compound	space group	case	expt.	theory	remark	result
Ir3Co	No. 139	-1% uniaxial deformation along [001]	-	PBEsol+DMFT	-	calculated bandgap energy 0.00 eV
CoAgCuAl	No. 47	-	-	OFR2	-	electronic density of states near the Fermi level (within about 0.2 eV) 0.538 states/eV per atom; avg. Fermi velocity vF 3.107 10⁵ m/s
Pt2PdNi3	No. 156	-	-	EAM (force field)	-	cell volume per atom 13.1 Å³/atom
K3ClBr2	No. 164	-	-	DFT (LDA)	-	elastic tensor component C33 28.99 GPa; elastic tensor component C44 18.47 GPa; ν_VRH 0.301; longitudinal wave velocity of the polycrystalline aggregate 3.585 km/s; transverse acoustic velocity vT in polycrystalline form 1.912 km/s; θD^el 202.6 K
NaSrTiNbO6	No. 216	-	-	DFT-HSE06	-	crystallographic density Dx 4.812 g/cc; avg. NN distance rNN 2.113 angstrom; lattice parameter a 7.827 angstrom; average of the 6 shortest interatomic distances from the Ti site 1.947 angstrom
WO2 (tungsten(IV) oxide)	No. 160	-	WO2 (P21/c): volume = 11.09 Å³/atom (diffraction)	rev-vdW-DF2	-	cell volume per atom 11.6 Å³/atom
Nb3Ru4Ge4	Immm	-	-	SevenNet-l3i5 (machine-learned potential)	doubtful: it relaxed to a cell whose proportions differ from the given one's by over 8%	polycrystalline shear modulus in the Voigt-Reuss-Hill approximation 40.62 GPa; VRH-averaged elastic modulus E 113.7 GPa; ν_VRH 0.400; longitudinal wave velocity of the polycrystalline aggregate 5.115 km/s; transverse acoustic velocity vT in polycrystalline form 2.092 km/s; θD^el 280.8 K
MgLuPd4In2	No. 166	+1.5% uniaxial deformation along [0001]	-	rSCAN	-	electronic density of states near the Fermi level (within about 0.2 eV) 0.356 states/eV per atom
Co2Pt5Ni3	No. 12	biaxially strained by +0.8% in the (001) plane	-	DFT-r2SCAN	-	magnetic moment per atom 0.87 Bohr magnetons per atom
HfSnPt2S8	No. 12	C2/m-ordered, unlike-pair fraction 67%	-	DFT-r2SCAN	-	lattice parameter a 12.09 angstrom; unit-cell parameter b 7.171 angstrom; c-axis length 7.323 angstrom; crystallographic density Dx 6.010 g/cc; avg. NN distance rNN 2.431 angstrom
Hf3Ta2WN6	P3m1	-	-	sX-LDA	-	calculated bandgap energy 0.00 eV
WIr	Cmmm	+1.5% shear strain between [001] and [100]	-	DFT-PBEsol	-	electronic density of states near the Fermi level (within about 0.2 eV) 0.717 states/eV per atom; avg. Fermi velocity vF 4.388 10⁵ m/s; elastic strain energy 1.870 meV/atom; τ 2.672 GPa
ordered Ta0.25Nb0.75B	No. 221	-1.6% uniaxial deformation along [110]	-	DFT-HSE06	-	electronic density of states near the Fermi level (within about 0.2 eV) 0.143 states/eV per atom; elastic strain energy 3.783 meV/atom; uniaxial tensile stress (negative in compression) -6.138 GPa
Ba9Ge4O	No. 87	uniaxial [001] strain of +1.5%, laterally clamped	-	DFT-PBEsol	doubtful: the gap is so narrow that the bands may be crossed or inverted	calculated bandgap energy 0.05 eV
Sr4Ca2SnGeSe8	No. 12	[001], [010] shear strain component = +2.4%	-	DFT-HSE06	-	calculated lowest direct bandgap 2.320 eV
CaTiPb2O6	No. 99	biaxially strained by +0.75% in the (001) plane	-	DFT (LDA)	-	calculated lowest direct bandgap 1.675 eV
Sr2ZrSnO6	No. 225	-	-	DFT-r2SCAN	doubtful	reciprocal of the direction-averaged inverse hole effective mass 1.233 m_0
ordered Bi2Se1.5Te1.5	No. 160	+1.6% uniaxial deformation along [11-20]	-	r²SCAN+D3(BJ)	-	elastic strain energy 1.462 meV/atom; uniaxial tensile stress (negative in compression) 0.927 GPa
CsVCl3	P63/mmc	-	-	DFT-PBEsol	doubtful: the run may have ended in a false, metastable or unconverged electronic or spin state	magnetic moment per atom 0.45 Bohr magnetons per atom
FeRh2S4	No. 2	-	-	DFT-HSE06	-	calculated bandgap energy 0.00 eV
K3SbO4	P-43n	-4.5% biaxial strain in the (001) plane, other dimensions held	-	DFT-PBEsol	-	effective mass of electrons 0.49 m_0
ordered Ge0.125Si0.875	No. 166	biaxially strained by +1.6% in the (0001) plane	-	SevenNet-l3i5 (machine-learned potential)	-	cell volume per atom 23.9 Å³/atom
MnAuNiAl	No. 47	-	-	rMS-RPBEl	not the ground state	electronic density of states near the Fermi level (within about 0.2 eV) 0.602 states/eV per atom; avg. Fermi velocity vF 3.853 10⁵ m/s; spin polarization around the Fermi energy -24.19 %; largest atomic spin magnetic moment 3.512 μB
MgZrS2	No. 194	-	-	DFT-r2SCAN	-	reciprocal of the direction-averaged inverse hole effective mass 0.409 m_0; polycrystalline shear modulus in the Voigt-Reuss-Hill approximation 70.69 GPa; VRH-averaged elastic modulus E 174.4 GPa; elastic tensor component C11 191.2 GPa; elastic tensor component C12 56.36 GPa